Calculated properties

According to GGA-PBEsol, the (110) surface of NaCl-type cesium chloride (7.5 Å thick film) has an ionization potential of 5.31 eV. Measurements on CsCl (Pm-3m) find an ionisation energy of 7.71 eV (photoelectric threshold).
According to GGA-PBEsol, the (0001) surface of β-tin nitride (space group P6$_3$/m) (6.9 Å thick film) has an ionization potential of 5.28 eV. Experimentally, Sn3N4 (Fd-3m) has an ionisation energy of 5.9 eV (film).
At the r²SCAN level, the (001) surface of orthorhombic perovskite strontium hafnate (space group Pnma) (5.7 Å thick film) shows an ionization potential of 5.46 eV.
According to GGA-PBEsol, a (100)-oriented Sr4CuCoN4 surface (space group C2/m, no. 12) (18.6 Å film) has an ionization potential of 2.01 eV.
At the GGA-PBEsol level, the (100) surface of α-cristobalite GeO2 (space group P41212) (10.0 Å film) shows an ionization potential of 8.28 eV.
At the HSE06@PBE level, the (110) surface of rock-salt barium selenide (6.9 Å thick film) shows an ionization potential of 4.08 eV. Measurements on BaSe (cubic, Fm-3m) find an ionisation energy of 4.7 eV (298 K, photoelectric threshold).
According to RPBE, the (11-20) surface of GeS (space group R3m) (11.3 Å film) has an ionization potential of 4.67 eV. In experiments on GeS (orthorhombic (GeS-type, Pnma)), the ionisation energy is 5.7 eV (photoemission).
At the GGA-PBEsol level, the (100) surface of Al3As2Sb (space group I-4m2) (4.2 Å film) shows an ionization potential of 5.06 eV.
According to r2SCAN+rVV10, the (11-20) surface of Ge$_2$SiC (space group P3m1) (7.1 Å thick film) has an ionization potential of 4.84 eV.
According to HSE, a sheet of Al3InGa2TeSe5 (remark: doubtful) has an ionization potential of 6.36 eV.
According to revPBE, the (11-20) surface of ZnHgMgS$_3$ (space group P3m1) (7.9 Å thick film) has an ionization potential of 6.00 eV.
According to HSEsol, a sheet of rucklidgeite (Bi$_2$PbTe$_4$) (2-layer slab) has an ionization potential of 5.45 eV.
At the HSE06@PBE level, a sheet of Sn$_3$GeS$_4$Se$_4$ (space group P3m1) (2-layer slab) (remark: doubtful) shows an ionization potential of 6.71 eV.
According to GGA-PBEsol, a (11-20) film of AlScN$_2$ (film thickness ~9 Å, {110}-oriented with respect to the parent cubic axes, B in place of the outermost Al) has an ionization potential of 3.70 eV.
According to PBEsol+D3, a sheet of In3AlGa2S3Se3 (space group Cm) (3 layers) (remark: doubtful) has an ionization potential of 4.86 eV.
At the PW91 level, the (010) surface of SnGe$_2$SeTe$_2$ (space group Cm) (6.3 Å thick film) shows an ionization potential of 4.66 eV.